Computed values

Q: What does r2SCAN+rVV10 give for BiPb₂CsSe₂S₂ (R3̄m)?
A: The shear modulus is 23 GPa and the tensile modulus is 58 GPa.

Task: estimate the r2SCAN+rVV10 result for Sn₄Cs₄Ge₅ (I4mm).
Answer: theoretical density 4.38 g/cm³, E_hull (compound itself excluded from the hull) 29 meV per atom and cohesion energy 3.11 eV/atom

Q: What does r²SCAN give for Cu₂Zr₂GeSi (I4mm)?
A: The ΔEf is -0.67 eV/atom.

Q: What does r²SCAN give for a neutral S vacancy in Mg4GeS2 (Fd-3m)?
A: The vacancy-induced Δμ_tot is 0.00 μB.

Q: What does an optimally tuned hybrid (PBE-based) give for Nb₃BiLa₁₂O₂₈ (Pm)?
A: The tuned short-range Fock exchange fraction α is 24.7 % and the Wannier function spread (tuning orbital) is 1.57 Å².

Q: What does r²SCAN give for HgK₂SiO₄ (I4̄)?
A: The theoretical density is 4.85 g/cm³, the E_hull (compound itself excluded from the hull) is 36 meV per atom and the cohesion energy is 4.22 eV/atom.

Q: What does r²SCAN give for the (01-1) surface of Cu2InAlSe2S2 (P1)?
A: The surface energy γ is 0.49 J/m^2.

Task: estimate the r²SCAN result for NiYGe₂ (Cmcm).
Answer: bulk modulus B0 110 GPa

Q: What does r²SCAN give for the (102) surface of TaCoB (Pnma)?
A: The surface energy γ is 3.33 J/m^2.

Task: estimate the r2SCAN+rVV10 result for Hf₂Ag₅F₁₃ (P1).
Answer: theoretical density 6.79 g/cm³, E_hull (compound itself excluded from the hull) 53 meV per atom and cohesion energy 4.66 eV/atom

Task: estimate the HSEsol result for Zn₂CaSb₂ (P3̄m1).
Answer: atomic volume 24.9 Å^3/atom
As measured, Zn2CaSb2 (P-3m1) has a volume of 25.50 Å³/atom (diffraction).

Q: What does r²SCAN give for Ta₈SbSe (P4₂/mmc) (remark: with most of the surface rearranged)?
A: The elongation of the equilibrium morphology is 1, the equilibrium morphology flatness is 1.04, the proportion of the equilibrium particle surface occupied by the dominant facet type is 28 %, the ⟨γ⟩_Wulff is 2.02 J/m^2, the formation energy ΔEf for a 5 nm crystallite is 0.204 eV/atom and the equilibrium crystal shape (ECS) sphericity Ψ is 0.97.

Task: estimate the r²SCAN result for Dy2NiSi6 (Cmce) (remark: 4f moments left out).
Answer: magnetization M 0.00 μ_B/atom

Task: estimate the r²SCAN result for In₂CdSiN₄ (Pmn2₁).
Answer: ΔEf -0.41 eV/atom

Q: What does r²SCAN give for Al₆Au₂Co₅ (I4/mmm)?
A: The magnetization M is 0.08 μ_B/atom.

Q: What does the study of adsorption in HSE06 (starting from r2SCAN's structures) give for a (001) slab of HfAl₂BaO₆ (C2/c)?
A: The F adsorption energy (HSE06) is 2.45 eV.

Q: What does HSE06 give for lacunar spinel V₄AlS₈ (R3m)?
A: The computed bandgap energy is 1.05 eV.

Task: estimate the r2SCAN+rVV10 result for a (0001) slab of LiGe₁₀MoTe₈Se₄ (P3m1) (remark: may be polar).
Answer: surface energy γ 0.36 J/m^2

Task: estimate the r²SCAN result for the (001) surface of YHf2WRe5 (C2221).
Answer: surface energy γ 2.89 J/m^2

Q: What does a search for surface states (r2SCAN) give for GaAgSi₃H₂Cl₃ (C2/m)?
A: The computed band gap narrowing due to unoccupied surface states is 0.00 eV, the computed in-gap extent of occupied surface states above the bulk VBM is 0.00 eV and the computed portion of the bandgap spanned by surface states is 0.00 eV.

Task: estimate the r²SCAN result for ScGdO₂ (R3̄m).
Answer: largest atom-resolved magnetic moment 6.89 μB, saturation magnetic polarisation Js 0.00 T and energy of the lowest non-ferromagnetic order relative to the ferromagnetic state -75 meV per magnetic atom

Q: What does r²SCAN give for a (100) slab of GaNi₂₀Ge₂B₆ (Fm3̄m) (spin-restricted)?
A: The vacuum work function is 4.84 eV.

Q: What does HSE06 give for thulium aluminum garnet (Tm₃Al₅O₁₂) (remark: 4f levels left out)?
A: The computed bandgap energy is 6.58 eV.

Task: estimate the HSE06 result for Au₂BaO₄ (I4₁/a).
Answer: computed smallest direct gap 3.11 eV and computed band-gap energy (incl. SOC) 3.02 eV